Calculated properties

CdZnSSe (R3m) / DFT (PBEsol) / hole mass (harmonic mean over directions): 0.236 m_e / shear modulus (Hill average): 21.88 GPa / Young's modulus (Hill average): 58.86 GPa / elastic constant C11: 97.21 GPa / elastic constant C12: 47.34 GPa
ordered AlSb₀.₇₅P₀.₂₅ (P-43m, no. 215) / DFT (r2SCAN) (remark: doubtful: it includes the strain energy of another functional's geometry) / energy of mixing from AlP and AlSb in the F-43m structure: 51.86 meV/atom
rock salt CsH (Fm-3m, no. 225) / DFT (PBE) / bulk modulus: 9 GPa; vs measured: bulk modulus = 8 GPa (powder, high-pressure X-ray diffraction)
VWCN (R3m, no. 160) / RPBE / volume: 10.1 Å³/atom
cubic perovskite LiBaF₃, at 2 GPa / GW (G0W0 from PBE) / calculated smallest direct gap: 9.935 eV; vs measured: LiBaF3 (Pm-3m) at ambient pressure: optical gap = 10.08 eV (single crystal, VUV absorption edge)
MgAl₂Se₄ spinel / PBE0@PBE / calculated smallest direct gap: 3.319 eV
Li₅Zr₂ (R-3m, no. 166) / PET-OMat-S (machine-learned potential) / energy of formation: 0.36 eV/atom
Al₂GaN₃ (P-3m1, no. 164) / GW (G0W0 from PBE) / calculated smallest direct gap: 5.189 eV; vs measured: Al2GaN3 (alloy, P63mc): band gap = 4.87 eV (film, optical transmittance and reflectance)
InAl₂AsSb₂ (I-4m2, no. 119) / DFT (PBEsol) / bulk modulus: 55 GPa
B1 SrS / PET-OMAD-S (machine-learned potential) / shear modulus (Hill average): 32.16 GPa / Young's modulus (Hill average): 79.83 GPa / elastic constant C11: 117.0 GPa / elastic constant C12: 18.60 GPa / elastic constant C44: 24.03 GPa / highest zone-centre vibration of the computed cell: 216.3 cm⁻¹
AuSn₃ (Pm-3m, no. 221) / DFT (PBE) (remark: doubtful) / density of states within about 0.2 eV of the Fermi level: 0.402 states/eV per atom
ordered Si₀.₅Sn₀.₅ (P6₃mc, no. 186) / PBE0 / calculated smallest direct gap: 1.507 eV
cubic antiperovskite K₃BrO / PET-OMat-S (machine-learned potential) / volume: 29.4 Å³/atom
4H-ZnS (P6₃mc, no. 186), started as P63mc / PET-MAD-S 1.6 (machine-learned potential) / mean lattice thermal conductivity at 300 K: 35.48 W/(m K) / lattice thermal conductivity across the c axis at 300 K: 36.03 W/(m K) / lattice thermal conductivity along the c axis at 300 K: 34.37 W/(m K) / mean lattice thermal conductivity at 300 K with a single isotope of each element: 39.45 W/(m K); vs measured: ZnS (cubic, F-43m): thermal conductivity = 27 W/(m K) (single crystal, undoped); ZnS (wurtzite, P63mc): thermal conductivity = 27 W/(m K) (in the basal plane); ZnS (zincblende, F-43m): thermal conductivity = 26.4 W/(m K) (273 K, natural mineral)
2H-SiC (P63mc), at 2 GPa / DFT (PBEsol) / lattice constant a: 3.067 Å / lattice constant c: 5.032 Å / density: 3.250 g/cm³ / mean distance to the nearest neighbour: 1.878 Å / shortest distance from C to its first shell of neighbours: 1.878 Å / longest distance from C to its first shell of neighbours: 1.891 Å; vs measured: SiC (2H wurtzite, P63mc) at ambient pressure: density = 3.2 g/cm³ (single crystal, X-ray density, X-ray diffraction); SiC (α, hexagonal, P63mc) at ambient pressure: a = 3.082, c = 5.039 Å
NaYSe₂ (R-3m, no. 166) / DFT (PBEsol) / density: 4.494 g/cm³ / mean distance to the nearest neighbour: 2.885 Å / lattice constant a: 4.086 Å / lattice constant c: 20.68 Å / mean distance from the Y site to its 6 nearest neighbours: 2.846 Å; vs measured: a = 4.118, c = 20.82 Å (α-NaFeO2 type, hexagonal axes)